Formula & Space group & System & Functional & Remark & Result & experiment \\
\hline
VNiP (vanadium nickel phosphide) & P$\bar{6}$2m & O$_{\mathrm{P}}$ (3-fold site), 1 in 9 & DFT (r2SCAN) & - & lattice parameter along the a axis 5.811 Å; c-axis length 3.544 Å; average of the 3 shortest interatomic distances from the doping site 1.858 Å; relative variation of the volume per atom 0.506 % & - \\
ordered In$_{0.375}$Al$_{0.625}$P & R3m & Al$_{\mathrm{i}}^{0}$, 48-atom cell, from the pure elements & r2SCAN+D3(BJ) & doubtful: it includes the strain energy of another functional's geometry & formation enthalpy 3.5 eV & - \\
Pt$_2$PdTe$_6$ (platinum palladium telluride) & P$\bar{3}$1m & - & r2SCAN+D3(BJ) & - & lattice parameter along the a axis 7.000 Å; c-axis length 5.240 Å; ρ$_{calc}$ 9.424 g/cm³; mean nearest-neighbour distance 2.698 Å; average distance between Te and its 3 nearest neighbours 2.703 Å & - \\
Zr$_5$Sn$_3$Si (zirconium tin silicide) & P6$_3$/mcm & Al$_{\mathrm{Si}}$, 1 in 4 & DFT (r2SCAN) & - & energy of substitution 1.0 eV & - \\
TiMnCoPt & F-43m & Hf substituting for Ti, 1 in 8 & PET-OMat-S (machine-learned potential) & - & energy of substitution -0.1 eV & - \\
double perovskite Ca$_2$MgWO$_6$ & - & (010) slab, 11.1 Å film & AM05 & - & CBM depth below vacuum 2.9 eV & - \\
Sc4SnSbTe2 & P2/m & Br substituting for Te (site 1 of 2), 25% Br & DFT (r2SCAN) & - & lattice parameter along the a axis 7.190 Å; unit cell dimension b 4.151 Å; c-axis length 7.235 Å; average of the 6 shortest interatomic distances from the doping site 3.032 Å; relative variation of the volume per atom -0.668 % & - \\
antiperovskite Na$_3$TeH & - & V$_{\mathrm{Te}}^{0}$, 40-atom cell, from the pure elements & vdW-DF2 & doubtful: it includes the strain energy of another functional's geometry & formation enthalpy 4.6 eV & - \\
BeTl$_2$GeTe$_4$ & I$\bar{4}$2m & (001) slab, 16.4 Å film & DFT (LDA) & doubtful: it includes the strain energy of another functional's geometry & γ$_{surf}$ 0.7 J/m² & - \\
Cr-Rh compound CrRh & P4/mmm & Pd$_{\mathrm{Rh}}$, 1 in 16 & DFT (r2SCAN) & - & density of states N(E) averaged over approximately E$_F$ ± 0.4 eV 0.972 states/eV per atom & - \\
La-Zn-In compound La$_2$Zn$_2$In & P4/mbm & La$_{\mathrm{i}}^{0}$, 30-atom cell, from the pure elements & MS-PBEl & doubtful: it includes the strain energy of another functional's geometry & formation enthalpy 1.9 eV & - \\
Ti2NbZn3 & P4/mmm & - & hybrid DFT (HSE06) & - & density of states N(E) averaged over approximately E$_F$ ± 0.2 eV 0.633 states/eV per atom & - \\
IrRh3 & I4/mmm & (100) surface, 5.7 Å film & hybrid DFT (HSE06) & - & WF 5.0 eV & - \\
YBiO$_4$ (yttrium bismuth oxide) & P2/c & (001) slab, 5.4 Å film & DFT (LDA) & - & CBM depth below vacuum 6.1 eV & - \\
Bi$_2$OS$_2$ & Cmc2$_1$ & Sb$_{\mathrm{Bi}}$ (3-fold site), 1 in 12 & hybrid DFT (HSE06) & - & calculated maximum gap around the Fermi energy 2.016 eV; calculated electronic gap between occupied and empty levels 2.016 eV & undoped Bi2OS2 (tetragonal layered, CeOBiS2 type, P4/nmm): band gap 0.99 eV (powder, diffuse reflectance) \\
HfZrTaS$_6$ (hafnium zirconium tantalum sulfide) & P312 & O$_{\mathrm{i}}^{0}$, 27-atom cell, from the pure elements & rVV10 & - & formation enthalpy -1.8 eV & - \\
TiVGe & P4/nmm & (100) surface, 10.6 Å film & DFT (r2SCAN) & - & γ$_{surf}$ 2.5 J/m² & - \\
VBiO$_3$ (vanadium bismuth oxide) & Pnma & (100) slab, 11.2 Å film & LDA+U & doubtful: it includes the strain energy of another functional's geometry & γ$_{surf}$ 1.6 J/m² & - \\
Fe-Ga-Al compound Fe$_5$GaAl$_2$ & I4/mmm & V$_{\mathrm{Fe}}^{0}$ (next to 4 Al, 2 Fe and 2 Ga), 32-atom cell, from the pure elements & hybrid DFT (HSE06) & doubtful: it includes the strain energy of another functional's geometry & formation enthalpy -0.8 eV & - \\
Cd$_5$Hg$_3$Se$_2$Te$_6$ & Pmm2 & Sb$_{\mathrm{Te}}$ (site 2 of 4), 1 in 12 & hybrid DFT (HSE06) & doubtful & net μ$_{spin}$ per cell 0.000 μ_B; largest single-site spin moment (m$_{max}$) 0.000 μ_B & - \\
Au-Ag-In compound AuAgIn & I4mm & (100) slab, 10.7 Å film & DFT (r2SCAN) & - & mean nearest-neighbour distance 2.861 Å; vertical distance between the film's topmost and bottommost nuclei 9.254 Å; minimum interatomic distance 2.837 Å & - \\
Ba$_2$CrNbO$_6$ (barium chromium niobium oxide) & Fm$\bar{3}$m & V$_{\mathrm{Ba}}^{0}$, 40-atom cell & r2SCAN+rVV10 & not the ground state & net μ$_{spin}$ per cell 10 μ_B; largest single-site spin moment (m$_{max}$) 2.228 μ_B & - \\
Co4Ag5Cu3 & P3m1 & Au substituting for Ag (site 5 of 5), 20% Au & DFT (r2SCAN) & - & density of states N(E) averaged over approximately E$_F$ ± 0.4 eV 0.559 states/eV per atom; spin polarisation near the Fermi level -51.92 %; net μ$_{spin}$ per cell 7.859 μ_B; largest single-site spin moment (m$_{max}$) 2.092 μ_B & - \\
W4MoS7Se3 & Cm & sheet, 2 layers & rVV10 & - & cleavage energy 0.5 J/m² & - \\